Simulation summary

Co3 Ga2 In2 in R-3m; r2SCAN; mass per unit volume: 8.767 g/cm3; nearest-neighbor distance averaged over all atoms: 2.440 Å; a-axis length: 4.269 Å; c lattice constant: 19.65 Å; mean bond length between the In site and its 7 nearest neighbours: 2.613 Å
layered LiNiO2 in R-3m, at 2 GPa; PBEsol; average volume per atom: 8.1 A^3/atom
PtPd3P in C2/m, -1% biaxial strain in the (001) plane; PBEsol; DOS within ~0.2 eV of E_F: 0.425 states/eV per atom; strain energy per atom: 3.497 meV atom⁻¹; mean in-plane stress σ_∥ (positive = tensile): -3.643 GPa
Al4 Cd1 Sb4 Se1 in R3m; PET-MAD-S 1.6 (machine-learned potential); formation enthalpy: -0.37 eV atom⁻¹
Al2 Fe1 Mn3 Zn2 in Fmmm; PBEsol; DOS within ~0.2 eV of E_F: 0.580 states/eV per atom; spin polarization near E_F: -38.30 %; Voigt–Reuss–Hill shear modulus: 78.28 GPa; Hill Young's modulus E_H: 198.3 GPa; max. atomic spin moment m_s: 2.586 μB; Poisson's ratio from the Hill-averaged bulk and shear moduli: 0.267
Li7 O6 Ta1 in R3, [11-20], [1-100] shear strain component = +1.5%; DD-r2SCANH; theoretical minimum direct band gap: 7.814 eV
Al2 P6 Sc1 in P6/mmm; PBEsol; power reflection coefficient at 589 nm: 65.74 %; index of refraction at 589 nm: 3.685; 589 nm extinction coefficient: 4.590; index of refraction at 193 nm: 0.821; 193 nm extinction coefficient: 2.636
Y2FeCo3 in R-3m; MS2; formation enthalpy: -0.18 eV atom⁻¹
Al4 In2 P1 Sb5 in P3m1; r2SCAN; mass per unit volume: 4.551 g/cm3; nearest-neighbor distance averaged over all atoms: 2.654 Å; a-axis length: 4.360 Å; c lattice constant: 21.66 Å; mean bond length between the Al site and its 4 nearest neighbours: 2.658 Å
HfCuF6 in R-3; SevenNet-0 (machine-learned potential); average volume per atom: 15.2 A^3/atom
hexagonal WC in P-6m2, -1.5% uniaxial strain along [11-20]; r2SCAN; average volume per atom: 10.3 A^3/atom [expt.: unstrained WC (P-6m2): volume 10.38 Å³/atom (300 K, diffraction)]
Na1 O3 U1 in Pm-3m; HISS; theoretical bandgap: 5.10 eV
Hg1 P4 Si2 Zn1 in I-4; HISS (remark: doubtful); electron effective mass: 0.36 m₀
Cu1 Pb1 Sb1 Te3 in P21/m; r2SCAN; formation enthalpy: -0.20 eV atom⁻¹
Ge2 Mo1 V2 in P4/mbm, under biaxial strain of +1% in the (110) plane; PBEsol; theoretical bandgap: 0.00 eV
ErV2 in P6/mmm; r2SCAN; mean Fermi velocity ⟨v_F⟩: 2.770 10⁵ m/s; spin polarization near E_F: -7.91 %; max. atomic spin moment m_s: 2.827 μB
Mo1 Ni8 V1 in P4/m; r2SCAN; formation enthalpy: -0.09 eV atom⁻¹
Ga1 In5 P6 in C2/m; PBEsol; DOS within ~0.4 eV of E_F: 0.393 states/eV per atom
Al1 B6 P7 in R3; PET-OMat-S (machine-learned potential); lowest optical phonon frequency at Γ (imaginary shown as negative): 223.2 cm^-1
Cu1 Ge1 La3 S7 in P63; PBEsol; formation enthalpy: -1.62 eV atom⁻¹
Ge4 Hf1 Pd6 in P-6m2; PET-OMat-S (machine-learned potential) (remark: without LO-TO splitting); highest Γ-point phonon frequency: 259 cm^-1
Y2TaNbO8 in P-1; MACE-MPA-0 (machine-learned potential); formation enthalpy: -3.35 eV atom⁻¹
Cu3 Ti2 in P4/nmm; PBEsol; average volume per atom: 13.3 A^3/atom [expt.: volume 13.67 Å³/atom (diffraction)]
Li3 Se4 V1 in Imm2; MACE-MPA-0 (machine-learned potential); average volume per atom: 26.3 A^3/atom
ordered Zr0.5Hf0.5N in P3m1; PET-OMat-S (machine-learned potential); B_0: 243 GPa
Cu2 Te3 Ti1 in P21/m; HSE06+D3(BJ) (remark: doubtful: it includes the strain energy of another functional's geometry); formation enthalpy: -0.44 eV atom⁻¹
Pd2 V1 in Immm, under biaxial strain of +1% in the (010) plane; PET-MAD-S 1.6 (machine-learned potential); average volume per atom: 14.2 A^3/atom [expt.: unstrained Pd2 V1 (Immm): volume 14.18 Å³/atom (diffraction)]
Ba1 C2 Co1 O6 in R-3m, opposite spins on successive (10-10) layers; PBEsol+SOC; max. atomic spin moment m_s: 2.572 μB; largest absolute orbital contribution to an atom's magnetic moment: 0.148 μB
Ag4 Mo1 Ni3 in R3m; PBEsol; mass per unit volume: 10.29 g/cm3; nearest-neighbor distance averaged over all atoms: 2.604 Å; a-axis length: 2.715 Å; c lattice constant: 53.32 Å; mean bond length between the Mo site and its 12 nearest neighbours: 2.807 Å
As1 Cu3 S4 in Pm; PET-OMat-S (machine-learned potential); formation enthalpy: -0.14 eV atom⁻¹ [expt.: As1 Cu3 S4 (enargite, Pmn21): formation enthalpy -179 kJ/mol (298.15 K)]
Au2 Ga2 Pt3 in R-3m; PBEsol; DOS within ~0.2 eV of E_F: 0.412 states/eV per atom; Voigt–Reuss–Hill shear modulus: 28.11 GPa; Hill Young's modulus E_H: 79.95 GPa; Poisson's ratio from the Hill-averaged bulk and shear moduli: 0.422; longitudinal wave velocity of the polycrystalline aggregate: 3.568 km s⁻¹; aggregate shear-wave velocity V_S: 1.310 km s⁻¹
Ge1 Ni9 Sb2 in P4/mmm; MVS; DOS within ~0.4 eV of E_F: 0.656 states/eV per atom